[PBEsol] cubic diamond (C), ε_biax = +1.2% in the (001) plane: computed E_g^dir = 5.255 eV; vs measured: unstrained C (Fd-3m): smallest direct gap 7.3 eV (ultraviolet reflectance with Kramers-Kronig analysis)
[PET-MAD-S 1.6 (machine-learned potential)] Ba2ZnN2 [I4/mmm]: formation energy from the elements = -0.66 eV per atom
[PBE] TlTe [I4/mcm], +2% (100) biaxial strain, out-of-plane dimension fixed: nearest-neighbor distance averaged over all atoms = 3.308 Å, shortest bond length from Tl to its first coordination sphere = 3.529 Å, maximum distance from Tl to its first-shell neighbors = 3.849 Å
[PBE+D3(BJ)] Bi2Sb2S3Te3 [Cm], under uniaxial strain of +0.75% in the [010] direction: volume per atom = 28.7 Å³ per atom